DFT results

At the HSE12 level, a nanosheet of hexagonal Se2Zr (space group P6_3mc) (2 layers) shows a VBM depth below vacuum of 6.37 eV. Measurements on Se2Zr (P-3m1) find an ionisation energy of 6.12 eV (single crystal, (001) face, photoemission). At the HSE06 level, a neutral cadmium monovacancy (site 1 of 3) in monoclinic Cd3MgS3Se (space group Pm) (32-atom cell) shows a computed max. energy gap near E_F of 1.915 eV, a computed E_LUMO − E_HOMO of 0.000 eV and a maximum local spin moment of 0.426 μ_B. According to PET-OMat-S (machine-learned potential), tellurium incorporated on the selenium sublattice in tetragonal Al2MgSe4 (space group I-42m) (1 in 20) has a substitution energy E_sub of 0.81 eV. According to PBEsol, manganese incorporated on the niobium sublattice in cubic Cu4NbPd (space group F-43m) (1 in 4) has a DOS within ~0.4 eV of E_F of 0.513 states/eV per atom, a near-E_F spin polarization of -0.33 %, a total magnetic moment per cell of 4.127 μ_B and a maximum local spin moment of 4.006 μ_B.